First-principles data

- M'-YTaO4 [#13], (001) biaxial strain, ε = -0.8%: PBE (remark: without LO-TO splitting) highest Γ-point phonon frequency 794 cm^-1; vs experimental value: unstrained YTaO4 (M' (modified monoclinic), P2/c): highest zone-centre phonon = 818 cm⁻¹ (powder, Raman-active modes only, Raman spectroscopy)
- YScAlN3 [#107]: PET-OMAD-S (machine-learned potential) (remark: without LO-TO splitting) highest Γ-point phonon frequency 751 cm^-1
- Be2BiI [#156]: LDA (remark: doubtful; without LO-TO splitting) highest Γ-point phonon frequency 608 cm^-1
- InAlSb2 [#160], at a pressure of 2 GPa: MACE-MPA-0 (machine-learned potential) (remark: without LO-TO splitting) highest Γ-point phonon frequency 305 cm^-1
- R8 Si [#148], at a pressure of 5 GPa: PET-OMAD-S (machine-learned potential) (remark: without LO-TO splitting) highest Γ-point phonon frequency 518 cm^-1; vs experimental value: Si (diamond, Fd-3m) at ambient pressure: highest zone-centre phonon = 521 cm⁻¹ (Raman scattering)
- rutile-type MnF2, +3.6% biaxial strain parallel to (001), zero out-of-plane strain: PBEsol (remark: not the ground state; without LO-TO splitting) highest Γ-point phonon frequency 408 cm^-1; vs experimental value: unstrained MnF2 (P42/mnm): highest zone-centre phonon = 476 cm⁻¹ (polarized Raman scattering at room temperature)
- Mn2CoPd [#123]: SevenNet-l3i5 (machine-learned potential) (remark: without LO-TO splitting) highest Γ-point phonon frequency 303 cm^-1
- zinc-blende GeC [F-43m], +2% biaxial strain in the (001) plane: PBEsol (remark: without LO-TO splitting) highest Γ-point phonon frequency 642 cm^-1
- LaScBi2O6 [#146]: PBE (remark: without LO-TO splitting) highest Γ-point phonon frequency 558 cm^-1
- HfSSe [P3m1], +1% biaxial strain in the (0001) plane: PET-OMAD-S+D3(BJ) (machine-learned potential) (remark: without LO-TO splitting) highest Γ-point phonon frequency 301 cm^-1
- FeCo3GeSi3 [#146]: PET-OMat-S (machine-learned potential) (remark: without LO-TO splitting) highest Γ-point phonon frequency 415 cm^-1
- Ag5PS4I2 [#38]: revPBE+D3(BJ) (remark: without LO-TO splitting) highest Γ-point phonon frequency 517 cm^-1
- Al2Cu [P-3m1], +3% biaxial strain in the (11-20) plane: EAM (force field) (remark: doubtful: it relaxed to a cell whose proportions differ from the given one's by over 8%; without LO-TO splitting) highest Γ-point phonon frequency 251 cm^-1
- HfPtSi [#216]: PBEsol (remark: without LO-TO splitting) highest Γ-point phonon frequency 264 cm^-1
- ZrGe2SiO8 [#65], +1.6% biaxial strain parallel to (001), zero out-of-plane strain: PBEsol (remark: without LO-TO splitting) highest Γ-point phonon frequency 801 cm^-1
- Mg3P2 [#164]: PET-OMat-S (machine-learned potential) (remark: without LO-TO splitting) highest Γ-point phonon frequency 331 cm^-1
- HgZnTe2 [#115], (110) biaxial strain, ε = +3%: PET-OMat-S (machine-learned potential) (remark: without LO-TO splitting) highest Γ-point phonon frequency 154 cm^-1
- wurtzite CuCl [P63mc], +3% biaxial strain in the (0001) plane, other dimensions held: GFN1-xTB (tight binding) (remark: without LO-TO splitting) highest Γ-point phonon frequency 236 cm^-1; vs experimental value: unstrained CuCl (F-43m): highest zone-centre phonon = 166 cm⁻¹ (4.2 K, inelastic neutron scattering)
- In4TeSeS2 [#156]: SevenNet-l3i5+D3(BJ) (machine-learned potential) (remark: without LO-TO splitting) highest Γ-point phonon frequency 274 cm^-1
- Mg2CdZnSe4 [#99]: MACE-MPA-0 (machine-learned potential) (remark: without LO-TO splitting) highest Γ-point phonon frequency 227 cm^-1
- WTiSi2 [#187]: LDA (remark: without LO-TO splitting) highest Γ-point phonon frequency 432 cm^-1
- GdCoAgB2 [#119]: PET-OMat-S (machine-learned potential) (remark: without LO-TO splitting) highest Γ-point phonon frequency 632 cm^-1
- wurtzite MgTe [P63mc], -3.6% biaxial strain in the (0001) plane, other dimensions held: PBEsol (remark: without LO-TO splitting) highest Γ-point phonon frequency 292 cm^-1
- PbSi2N4 [I-42d]: GFN1-xTB (tight binding) (remark: without LO-TO splitting) highest Γ-point phonon frequency 826 cm^-1